formula, symmetry, system, functional, remark, result, measured
orthorhombic RhGe, "Pnma, No. 62", "neutral Rh_Ge, supercell of 32 atoms", PBEsol, -, DOS near E_F (about ±0.4 eV) 0.531 states/eV per atom, -
monoclinic In₃Ga₃Te₅Se, "Pm, No. 6", -, SevenNet-l3i5 (machine-learned potential), -, shear sound speed (polycrystalline) 1.727 km s⁻¹; Debye temperature derived from elastic moduli 188.5 K, -
3R-AgInO₂, -, "(112̄0) surface plane, 9.9 Å thick film", optB88-vdW, doubtful: it includes the strain energy of another functional's geometry, surface energy σ 1.12 J/m2, -
Pt2GeSi, Pmc21, "(010) surface, 18.3 Å film", PBE, -, electron work function 4.60 eV, -
Sr2AlIn3S8, Pm, -, PBE, -, CBM effective mass 0.31 mₑ, -
orthorhombic AlOCl, "Pmmn, No. 59", "N_O, site fraction 1/8", r2SCAN+D3(BJ), -, a 3.164 Å; b-axis lattice constant 3.650 Å; cell length c 7.669 Å; avg. dopant–NN distance (4 neighbors) 1.956 Å; relative change in volume per atom 0.943 %, -
spinel CoCr2O4, Fd-3m, -, SevenNet-0 (machine-learned potential), not the ground state, volume per atom 10.9 A^3/atom, volume 10.34 Å³/atom (diffraction)
WMn2B4, Immm, -, PBE, -, DOS near E_F (about ±0.2 eV) 0.324 states/eV per atom; degree of spin polarisation around E_F -36.68 %; max. atomic spin moment m_s 1.669 Bohr magnetons, -